Simulation summary

PBE+D3 run on trigonal CsRb₂Sn₃I₉ [P3̄m1, trigonal] (remark: doubtful: it includes the strain energy of another functional's geometry) finished: enthalpy of formation = -1.2 eV/atom
DFT (PBE) run on rhombohedral Pt₃Te₄S₂ [R3, rhombohedral] (remark: doubtful: it includes the strain energy of another functional's geometry) finished: enthalpy of formation = -0.3 eV/atom
revPBE run on monoclinic FeCoPtPdNi₈ [Pm, monoclinic] (remark: doubtful: it includes the strain energy of another functional's geometry) finished: enthalpy of formation = 0.0 eV/atom
PET-OMat-S+D3(BJ) (machine-learned potential) run on trigonal ZrSn₃Se₈ [P3̄m1, trigonal] finished: enthalpy of formation = -0.6 eV/atom
PBE+rVV10L run on corundum-type In2O3 [R-3c] (remark: doubtful: it includes the strain energy of another functional's geometry) finished: enthalpy of formation = -1.6 eV/atom [measured: formation enthalpy = -925.92 kJ/mol (α, 298 K)]
PET-MAD-S 1.6 (machine-learned potential) run on Cu2Al3 [P-3m1] finished: enthalpy of formation = -0.2 eV/atom
WC run on HfZr2N3 [P-3m1] (remark: doubtful: it includes the strain energy of another functional's geometry) finished: enthalpy of formation = -2.2 eV/atom
DFT (PBEsol) run on Si2As2O [Cmc21] finished: enthalpy of formation = -0.7 eV/atom
DFT (PBE) run on monoclinic Ru₂PtNi [Cm, monoclinic] (remark: doubtful: it includes the strain energy of another functional's geometry) finished: enthalpy of formation = 0.1 eV/atom
DFT-LDA run on monoclinic BiVS₂Se₂ [Pm, monoclinic] (remark: doubtful: it includes the strain energy of another functional's geometry) finished: enthalpy of formation = -0.5 eV/atom
DFT (PBE) run on monoclinic Mo₃Ni₂ [C2/m, monoclinic] finished: enthalpy of formation = 0.0 eV/atom
SevenNet-l3i5 (machine-learned potential) run on monoclinic PbSi₂N₄ [Cc, monoclinic] finished: enthalpy of formation = -0.1 eV/atom
PET-OMat-S (machine-learned potential) run on monoclinic PdNiGe₂ [P2₁/m, monoclinic] finished: enthalpy of formation = -0.4 eV/atom
DFT (PBEsol) run on orthorhombic ZrSi₃O₈ [Cmmm, orthorhombic] finished: enthalpy of formation = -2.8 eV/atom
DFT (PBE) run on rock-salt ScSb [Fm-3m] finished: enthalpy of formation = -0.9 eV/atom [measured: formation enthalpy = -224 kJ/mol (298 K, direct synthesis calorimetry)]
r2SCAN meta-GGA run on monoclinic Ta₃Nb₂C₅ [C2/m, monoclinic] finished: enthalpy of formation = -0.7 eV/atom
DFT-LDA run on trigonal Cs₂ZrF₆ (caesium hexafluorozirconate) [P3̄m1, trigonal] finished: enthalpy of formation = -3.7 eV/atom
r2SCAN meta-GGA run on antiferrodistortive europium titanium oxide finished: enthalpy of formation = -3.5 eV/atom
DFT (PBEsol) run on Hg2SSe [Pmn21] finished: enthalpy of formation = -0.2 eV/atom
r2SCAN meta-GGA run on Cu2HfZr3 [Cm] (remark: doubtful: it includes the strain energy of another functional's geometry) finished: enthalpy of formation = -0.1 eV/atom
PET-OMat-S (machine-learned potential) run on rhombohedral In₂PSb [R3m, rhombohedral] finished: enthalpy of formation = -0.1 eV/atom
DFT (PBE) run on orthorhombic VPtNi [Imm2, orthorhombic] finished: enthalpy of formation = -0.4 eV/atom
rVV10 run on monoclinic HfZrS₃Te [Cm, monoclinic] finished: enthalpy of formation = -1.5 eV/atom
PBE+D3(BJ) run on trigonal NbSSe [P3̄m1, trigonal], 2D sheet, 1 layer finished: enthalpy of formation = -0.9 eV/atom